* KZn4(BO3)3 [P2/c]: optB86b-vdW mean atomic volume 12.6 Å^3/atom [measured: volume 12.70 Å³/atom (diffraction)]
* Pr$_3$Ga$_3$Ge$_2$O$_{10}$S$_3$ [P$\bar{6}$2c]: optB86b-vdW mean atomic volume 15.6 Å^3/atom
* dipalladium silicide [P$\bar{6}$2m]: HSE mean atomic volume 14.0 Å^3/atom [measured: volume 13.94 Å³/atom (diffraction)]
* A15 Nb$_3$Au: B3LYP mean atomic volume 18.3 Å^3/atom [measured: volume 17.66 Å³/atom (diffraction)]
* rock-salt lithium hydride: r2SCAN+rVV10 mean atomic volume 8.0 Å^3/atom [measured: volume 8.16 Å³/atom (diffraction)]
* cotunnite-type tin dichloride [Pnma]: r²SCAN mean atomic volume 27.9 Å^3/atom [measured: volume 26.49 Å³/atom (diffraction)]
* AlO(OH) [Pmn21]: vdW-DF-cx mean atomic volume 7.1 Å^3/atom [measured: volume 7.05 Å³/atom (diffraction)]
* TlAsSe2 [P21/c]: r2SCAN-L mean atomic volume 29.4 Å^3/atom [measured: volume 27.29 Å³/atom (293 K, diffraction)]
* PbCuAsS3 [Pmn21]: optB88-vdW mean atomic volume 23.1 Å^3/atom [measured: volume 22.44 Å³/atom (diffraction)]
* Sm$_4$GaSbS$_9$ [Aea2]: GGA-PBE mean atomic volume 23.3 Å^3/atom [measured: volume 22.52 Å³/atom (293 K, diffraction)]
* CsCl-type YRh: PBE0 mean atomic volume 19.8 Å^3/atom [measured: volume 19.77 Å³/atom (diffraction)]
* antifluorite dilithium telluride [Fm$\bar{3}$m]: PET-OMATPES (a learned potential that was trained on r2SCAN), at its own relaxed structure and not DFT's mean atomic volume 22.9 Å^3/atom [measured: volume 22.93 Å³/atom (diffraction)]
* orthorhombic lanthanum scandium oxide [Pnma]: HSE06+D3 mean atomic volume 12.9 Å^3/atom [measured: volume 13.31 Å³/atom (diffraction)]
* palladium monohydride [Fm$\bar{3}$m]: SCAN mean atomic volume 8.5 Å^3/atom [measured: volume 8.12 Å³/atom (diffraction)]
* DyGG garnet: DFT-LDA mean atomic volume 11.1 Å^3/atom [measured: volume 11.65 Å³/atom (300 K, diffraction)]
* A-type Pr2O3 [P-3m1]: vdW-DF-cx mean atomic volume 15.6 Å^3/atom [measured: Pr2O3 (P321): volume 15.40 Å³/atom (diffraction)]